Computed values

La3Sc2N5 (space group C2/m), P = 3 GPa by PBEsol → volume 15.0 A^3/atom
Fe5Co4Mn (space group P4/mmm) by PBE → enthalpy of formation -0.02 eV per atom
CuAuO2 (space group R-3m) by PBEsol → ρ 8.498 g/cc, mean nearest-neighbor separation 1.901 Å, lattice parameter along the a axis 3.497 Å, lattice constant c 16.19 Å
NbTiN2 (space group P4/mmm) by LDA → volume 9.8 A^3/atom
Te2MoO9 (space group Cmmm), P = 9 GPa by PBEsol → calculated lowest direct band-gap energy E_dir 1.986 eV
Ga3Sb2As (space group Imm2) by PBE+D3(BJ) (remark: doubtful) → θ_D from the mean sound velocity 274.1 K
Au3Cu2Ag3 (space group P-4m2), (001) in-plane biaxial strain of +3% by PBE → volume 16.7 A^3/atom
MoTiN2 (space group P4/mmm) by PBEsol → enthalpy of formation -1.13 eV per atom
CaMgSi (space group Pnma), -0.75% biaxial strain in the (001) plane by HSE06 (remark: doubtful: the step to a band edge, which was taken from another method's bands, may not hold here) → calculated band gap 0.24 eV; vs lab value: unstrained CaMgSi (Pnma): band gap = 0.26 eV (photoemission)
SiWO5 (space group I4mm), P = 3 GPa by HSE06@PBE → calculated band gap 3.48 eV
GaAlN2 (space group P3m1), (0001) in-plane biaxial strain of +3% by revPBE+D3(BJ) → harmonic mean of the directional hole effective masses 0.587 mₑ
NiAg (space group Pm-3m) by PBEsol → enthalpy of formation 0.30 eV per atom
8H-SiC, (0001) in-plane biaxial strain of +0.8% by GFN1-xTB (tight binding) → harmonic mean of the directional hole effective masses 0.889 mₑ, ΔE vs. the undeformed cell 2.195 meV atom⁻¹, mean in-plane stress σ_∥ (positive = tensile) 3.839 GPa; vs lab value: unstrained SiC (phase not stated): hole mass = 1 m_e (mean value)
rock-salt ScSb (space group Fm-3m) by PBE → DOS near E_F (about ±0.2 eV) 0.183 states/eV per atom, average Fermi velocity 6.589 10⁵ m/s, G_Hill 35.78 GPa, E_VRH 90.92 GPa, single-crystal elastic constant C11 151.2 GPa, single-crystal elastic constant C12 23.49 GPa
MnIr2NiAl4 (space group Cmmm) by PBEsol → DOS near E_F (about ±0.4 eV) 0.444 states/eV per atom, spin polarization near the Fermi level -32.95 %, highest spin moment of any atom 1.161 Bohr magnetons
SnSi5C6 (space group P3m1) by PBE → harmonic mean of the directional hole effective masses 0.619 mₑ
Ge7C (space group P3m1) by PBEsol → ρ 5.359 g/cc, mean nearest-neighbor separation 2.284 Å, lattice parameter along the a axis 3.834 Å, lattice constant c 25.34 Å, average distance from the C site to its 4 nearest neighbors 2.210 Å
SrCaMg4 (space group P63mc), -3% biaxial strain in the (0001) plane by PBEsol → lattice parameter along the a axis 6.120 Å, lattice constant c 10.34 Å, ρ 2.228 g/cc, mean nearest-neighbor separation 3.235 Å, smallest first-neighbour distance of magnesium 3.033 Å, maximum distance from Mg to its first-shell neighbors 3.148 Å
ScPS2Te2 (space group C2) by PBE+D3(BJ) → average distance from the Sc site to its 2 nearest neighbors 2.504 Å
4H-ZnS by PBEsol → volume 19.2 A^3/atom; vs lab value: volume = 19.81 Å³/atom (4-layer polytype, diffraction)
θ-Al2O3, -2.4% uniaxial deformation along [001] by PBEsol → volume 9.3 A^3/atom; vs lab value: unstrained Al2O3 (C2/m): volume = 9.37 Å³/atom (diffraction)
β-AlNi, constrained to the AlCu lattice by CHGNet 0.3.0 (machine-learned potential) → bulk modulus 94 GPa; vs lab value: unstrained AlNi (Pm-3m): bulk modulus = 166 GPa
CoAgAl (space group I4mm), under uniaxial strain of +1.6% in the [001] direction, other dimensions fixed by PBE → mean nearest-neighbor separation 2.528 Å, smallest first-neighbour distance of aluminum 2.403 Å, maximum distance from Al to its first-shell neighbors 2.403 Å
YScInN3 (space group P-3m1), +1% biaxial strain in the (0001) plane by PBE → harmonic mean of the directional hole effective masses 0.449 mₑ, ΔE vs. the undeformed cell 2.919 meV atom⁻¹, mean in-plane stress σ_∥ (positive = tensile) 3.704 GPa